Simulation summary

Formula  Symmetry  Functional  Pressure coefficient of the highest-frequency mode [cm-1/GPa]  Grueneisen coefficient of the highest-lying vibrational mode  min. Grüneisen γ (modes ≥ 50 cm-1)  Bulk modulus B [GPa]  experiment
ordered MgTe₀.₂₅Se₀.₇₅  R3m  r2SCAN+rVV10  8.2  1.16  -1.5  47  -
CoAl3  Pnma  r²SCAN  5.1  1.47  -1.6  127  -
SrAs2O6  P-31m  r²SCAN  5.0  0.77  0.22  117  -
S2 Se1 Sr3  P3̄m1  r2SCAN+rVV10  5.5  1.08  1.08  52  -
NiSnO3  R3c  r2SCAN+U  4.5  1.28  0.64  194  -
Al4TiO8  C2/m  r²SCAN  4.6  0.91  -0.71  178  -
β-Sb₂O₃  -  r²SCAN  -6.5  -0.20  -1.2  22  bulk modulus = 40 GPa (orthorhombic beta (valentinite), powder, 300 K, synchrotron XRD in diamond anvil cell)
Fe8N  I4/mmm  r²SCAN  5.1  1.41  0.4  195  -
SrNiGe2  Cmcm  r²SCAN  4.5  1.42  0.9  76  -
Sn3 Zr5  P6₃/mcm  r²SCAN  3.9  1.57  0.8  110  -
In2 S1 Sn1  I4̄2d  r2SCAN+rVV10  10.1  1.99  -0.4  46  -
ordered Ba₀.₅Ca₀.₅O₂  P1̄  r²SCAN  6.8  0.59  -0.05  81  -